Calculated properties

Q: What does PBE give for Zr4CN3 (Pm-3m) (remark: doubtful)?
A: The density of states within about 0.4 eV of the Fermi energy is 0.290 states/eV per atom.

Task: estimate the vdW-DF-cx result for a neutral tungsten vacancy (site 1 of 2) in sodium lanthanum tungstate (C2) (24-atom simulation cell, with respect to the elemental phases) (remark: doubtful: it includes the strain energy of another functional's geometry).
Answer: E_form 11.89 eV

Q: What does PBEsol give for Ba₄Cl₅F₃ (Pm)?
A: The Θ_D (elastic) is 187.1 K.

Task: estimate the PBE+D3(BJ) result for a freestanding sheet of CuO₂Sn (P4mm) (2-layer stack).
Answer: density of states within about 0.2 eV of the Fermi energy 0.280 states/eV per atom

Task: estimate the HSE06@PBE result for Ge₂O₆Sn (C2/c).
Answer: theoretical smallest valence-to-conduction band gap at the same k-point 4.296 eV

Task: estimate the PBEsol result for a (110)-oriented Al₂CoNi surface (P4/mmm) (8.2 Å thick film).
Answer: theoretical band gap 0.00 eV

Task: estimate the SevenNet-l3i5 (machine-learned potential) result for a neutral oxygen vacancy (next to 1 Ga and 2 Sc) in GaO₃Sc (Cm) (30-atom simulation cell, with respect to the elemental phases).
Answer: E_form 5.69 eV

Q: What does HSE06 give for the (010) surface of In3PAsSb (Cm) (8.7 Å film)?
A: The CBM depth below vacuum is 3.59 eV.

Task: estimate the HSE06 result for Cl₂Li₅N (R3̄m).
Answer: theoretical smallest valence-to-conduction band gap at the same k-point 3.245 eV

Task: estimate the PBE+D3(BJ) result for a freestanding sheet of PtSSe (P2₁/m) (thickness 1 layer).
Answer: CBM depth below vacuum 4.42 eV

Task: estimate the rSCAN result for Ba₂H₃NO₆ (P6̄2m).
Answer: atomic volume 13.3 Å^3/atom
In the lab, it shows a volume of 13.09 Å³/atom (150 K, diffraction).

Task: estimate the PBE+D3(BJ) result for a freestanding sheet of Bi₂InSb₃Te₉ (Cm) (2-layer stack).
Answer: cleavage energy 0.46 J/m^2

Q: What does PET-OMat-S (machine-learned potential) give for neutral antisite phosphorus on the arsenic sublattice (site 2 of 2) in As₂In₆P₃Sb (P1) (24-atom simulation cell, with respect to the elemental phases)?
A: The E_form is 0.07 eV.

Q: What does PBEsol give for Re3N (Amm2) (under +3% of biaxial strain in the (11-20) plane)?
A: The density of states within about 0.4 eV of the Fermi energy is 0.473 states/eV per atom.

Task: estimate the PBEsol result for a selenium-for-sulfur substitution (next to 3 Cd and 3 Zn) in CdMgS₃Zn (P3m1) (substitution level 1/12).
Answer: substitutional energy 0.32 eV

Q: What does PBEsol give for neutral antisite hafnium on the zirconium sublattice in a sheet of HfSe₄Zr (36-site supercell)?
A: The E_vac − E_VBM is 5.49 eV.